Simulation summary

When the (1 0 0) face of orthorhombic intermetallic TiMo (Pmmn) (6.6 Å film) is calculated with PBEsol, the workfunction is 4.63 eV.

We ran vdW-DF-cx on Al_Ge in orthorhombic Ca2GeS4 (Ama2) (1 in 4) (remark: doubtful: it includes the strain energy of another functional's geometry) and found that its substitution energy is -0.39 eV.

When orthorhombic In4GaN5 (indium gallium nitride) (Imm2) is calculated with HSE06, the computed widest band gap in the vicinity of the Fermi level is 0.793 eV and the computed electronic gap between occupied and empty levels is 0.793 eV. As measured, Ga0.2In0.8N (alloy, P63mc) has a band gap of 0.98 eV (film, 10 K, photoluminescence).

When hexagonal intermetallic TaIrAl (P-62m) is calculated with r2SCAN, the lattice constant a is 7.432 angstrom, the unit cell dimension c is 2.921 angstrom, the crystallographic density Dx is 14.27 g/cc, the nearest-neighbor distance averaged over all atoms is 2.664 angstrom and the shortest interatomic distance is 2.590 angstrom.